DFT results

B$_{2}$Te$_{2}$O$_{7}$ (C2) / HSE06 hybrid DFT / theoretical E$_{g}$^dir: 5.25 eV
chromium(III) sulfide (R$\bar{3}$c) / HSE06 hybrid DFT / theoretical E$_{g}$^dir: 1.60 eV / ρ: 3.89 g cm⁻³; vs lab value: Cr2S3 (R-3): band gap = 0.98 eV (powder, UV-Vis absorption); Cr2S3 (phase not stated): density = 3.77 g/cm³ (292 K)
Li$_{2}$MgZnP$_{2}$ (I$\bar{4}$2d) / r2SCANh / theoretical E$_{g}$^dir: 2.16 eV / ρ: 2.75 g cm⁻³
YScF$_{6}$ (Fm$\bar{3}$m) / r2SCAN meta-GGA / theoretical E$_{g}$^dir: 7.58 eV
Li$_{2}$HgO$_{2}$ (Fddd) / HSE06 hybrid DFT / theoretical E$_{g}$^dir: 4.67 eV / ρ: 7.03 g cm⁻³ / decomposition energy ΔE$_{d}$ (compound minus competing phases): 118 meV per atom
MnRuO$_{4}$ (I4$_{1}$/a) / r2SCAN+U / theoretical E$_{g}$^dir: 0.31 eV
La2S3 (Pnma) / HSE06 hybrid DFT / theoretical E$_{g}$^dir: 1.73 eV; vs lab value: La2S3 (γ, Th3P4-defect structure, I-43d): optical gap = 2.8 eV
NaHP2O6 (P1) / HSE06 hybrid DFT / theoretical E$_{g}$^dir: 7.37 eV / ρ: 2.02 g cm⁻³ / decomposition energy ΔE$_{d}$ (compound minus competing phases): 10 meV per atom
alpha-tungsten hexachloride / HSE06 hybrid DFT / theoretical E$_{g}$^dir: 2.67 eV
CuZnBS3 (Cc) / HSEsol / theoretical E$_{g}$^dir: 3.53 eV / ρ: 4.19 g cm⁻³
BaZnF4 (I41/a) / HSE06 hybrid DFT / theoretical E$_{g}$^dir: 7.47 eV / ρ: 4.56 g cm⁻³ / decomposition energy ΔE$_{d}$ (compound minus competing phases): 11 meV per atom
MoBS$_{3}$ (P$\bar{3}$m1) / HSE06 hybrid DFT / theoretical E$_{g}$^dir: 2.33 eV